{"formula": "magnesium cadmium mercury sulfide (MgCd2HgS4)", "sg": "Pm", "case": "neutral magnesium vacancy defect (Vac(Mg)), 32-site supercell, all Δμ = 0 relative to the elemental phases", "xc": "r²SCAN+SOC", "remark": "doubtful: it includes the strain energy of another functional's geometry", "formation energy [eV]": 6.2}
{"formula": "V3B2", "sg": "P4/mbm", "experiment": "volume 10.02 Å³/atom (diffraction)", "xc": "r²SCAN", "average volume per atom [Å3/atom]": 10}
{"formula": "lanthanum indium nitride (La9In3N2)", "sg": "P-3m1", "case": "neutral native lanthanum interstitial (La(i)), 28-site supercell, all Δμ = 0 relative to the elemental phases", "xc": "PET-OMAD-S (machine-learned potential)", "formation energy [eV]": 1.6}
{"formula": "rubidium indium phosphide (RbInP)", "sg": "C2/m", "case": "(010)-oriented surface, 10.4 Å thick layer", "xc": "optPBE-vdW", "calculated E_g (direct) [eV]": 0.579}
{"formula": "Zn4S3Te", "sg": "Cm", "case": "neutral O interstitial, 32-atom cell, from the pure elements", "xc": "r²SCAN+D3(BJ)-ATM", "formation energy [eV]": -0.3}
{"formula": "hafnium tantalum molybdenum carbide (HfTa2MoC3)", "sg": "R3m", "case": "(11-20)-oriented surface, 4.7 Å thick layer", "xc": "GGA-PBEsol", "calculated band gap [eV]": 0.0}
{"formula": "Mg2Ga2S2Se3", "case": "Cl substituting for S in a sheet, 12.5% Cl", "xc": "r²SCAN", "remark": "doubtful", "M_tot per cell [μB]": 0.000, "maximum spin magnetic moment on a single atom [μB]": 0.000}
{"formula": "Ba2Mg6Sn3 intermetallic", "sg": "P31m", "case": "manganese replacing magnesium (Mn(Mg)) (7-fold site), 1 out of 18", "xc": "r²SCAN", "average DOS within approximately ±0.4 eV of the Fermi level [states/eV per atom]": 0.332, "degree of spin polarisation around E_F [%]": -0.76, "M_tot per cell [μB]": 3.906, "maximum spin magnetic moment on a single atom [μB]": 4.491}